formula & symmetry & system & experiment & functional & calculated widest gap near the Fermi level [eV] & calculated gap between filled and empty levels [eV] \\
\hline
Sr2ZnSb2 & Cmc21 & Al substituting for Zn, 1 in 6 & - & DFT-HSE06 & 0.813 & 0.000 \\
MgZn2O3 & Amm2 & neutral Mg-on-Zn antisite (site 4 of 4), 24-atom cell & MgZn2O3 (alloy, P63mc): band gap 3.99 eV (film, optical transmission) & DFT-HSE06 & 3.076 & 3.076 \\
triclinic Mg₅SbZn₃S₉ & P1 & close pair & - & DFT (LDA) & 0.953 & 0.953 \\
monoclinic WAlO₄ & C2/m & - & - & PBE0 & 3.103 & 3.103 \\